When C40 TaSi2 in P6222 is calculated with MACE-MPA-0 (machine-learned potential), the mean atomic volume is 14.5 Å³/atom. Measurements on TaSi2 (P6222) find a volume of 14.47 Å³/atom (diffraction).

When a neutral N vacancy in wurtzite AlN in P63mc (48-atom cell) is calculated with DFT-LDA, the net spin magnetic moment per cell is 1 μB and the largest local magnetic moment (spin contribution) is 0.409 μB.

We ran LDA (VWN) on the (111) face of face-centered cubic Au (film thickness 9.5 Å) (remark: doubtful: it includes the strain energy of another functional's geometry) and found that its surface energy γ is 1.20 J/m². When Au (fcc, Fm-3m) is measured, the mean surface energy is 1.4 J/m² (solid surface tension).

When TaVC in P3m1 is calculated with DFT (PBE) (remark: without LO-TO splitting), the maximum zone-center phonon frequency (no LO-TO splitting) is 646 cm-1.

When neutral S on the Mo site (next to 6 Se) in W2Mo3S3Se7 in Cm (30 atoms per supercell, pure elements as reference) is calculated with optB88-vdW (remark: doubtful: it includes the strain energy of another functional's geometry), the formation energy is 4.80 eV.

We ran DFT (PBE) on the (11-20) face of InGaAsSb in P3m1 (film thickness 6.5 Å) and found that its surface energy γ is 0.30 J/m².

We ran DFT (PBEsol) on the (10-11) face of trigonal Te in P3121 (film thickness 9.6 Å) and found that its mean nearest-neighbor separation is 2.888 Å, its z_max − z_min of the slab's atomic positions is 6.059 Å and its minimum distance between any two atoms is 2.861 Å.

We ran revTPSS on KNaBiNbO6 in F-43m and found that its electron effective mass m* is 0.25 m₀.

We ran r2SCAN+D3(BJ) on Sb at the Zr position in a sheet of TiZrNTe2 (sublattice concentration 1/7) (remark: doubtful) and found that its workfunction is 4.23 eV.

When a neutral O-site vacancy (next to 2 Ge and 1 Sn) in SnGeO4 in Pmn21 (24 atoms per supercell, pure elements as reference) is calculated with DFT (PBE) (remark: doubtful: it includes the strain energy of another functional's geometry), the formation energy is 3.55 eV.

When B at the C position (site 1 of 3) in Hf3Nb3C5 in Cm (doped with 20% boron) is calculated with PW91, the DOS within ~0.4 eV of EF is 0.345 states/eV per atom.

We ran DFT (PBE) on the (110) face of BeZnO2 in I-42d (film thickness 9.1 Å) and found that its mean nearest-neighbor separation is 1.701 Å, its z_max − z_min of the slab's atomic positions is 7.944 Å and its minimum distance between any two atoms is 1.538 Å.